Computed values

Within DFT-PBEsol, the (010) surface plane of marcasite-type FeP2 (14.0 Å thick film) (remark: doubtful) is found to have an avg. NN distance r_NN of 2.201 Å, a film thickness measured between the outermost atomic centers of 12.80 Å and a shortest interatomic distance of 2.116 Å. Within HSE06@PBE, TaAlO4 (P2/c, monoclinic) is found to have a calculated VBM–CBM gap of 5.51 eV. Within PET-OMat-S (machine-learned potential), the (100) surface plane of CoRuSi2 (P21, monoclinic) (13.7 Å thick film) is found to have a surface energy γ of 2.41 J/m². Sb2S3 (R-3m, rhombohedral) was studied in PBE+D3, where its average volume per atom equals 24.6 A^3/atom. In the lab, Sb2S3 (Pnma) shows a volume of 24.38 Å³/atom (293 K, diffraction). Al4As3Sb (Cm) was studied in DFT-PBE, where its a-axis lattice constant equals 13.73 Å, its cell length b equals 4.144 Å, its c equals 7.173 Å, its ρ_calc equals 3.756 g cm⁻³, its avg. NN distance r_NN equals 2.504 Å and its angle β between the conventional lattice vectors a and c equals 100.1 °. Bi2CuKO6 (R32, rhombohedral) was studied in DFT-PBEsol (remark: doubtful), where its N(E) within ~0.4 eV of E_F equals 0.446 states/eV per atom. As incorporated on the Se sublattice in TaWS3Se (P3m1, trigonal) (substitution level 1/4) was studied in PBE+D3(BJ), where its a-axis lattice constant equals 3.262 Å, its c equals 12.10 Å, its ⟨d_NN⟩ (dopant site, 3-fold coordination) equals 2.565 Å and its volumetric strain based on volume per atom equals -0.409 %. Within PET-MAD-S 1.6 (machine-learned potential), Sc2PCl3 (P4/mmm, tetragonal) is found to have an E_form of -1.91 eV per atom.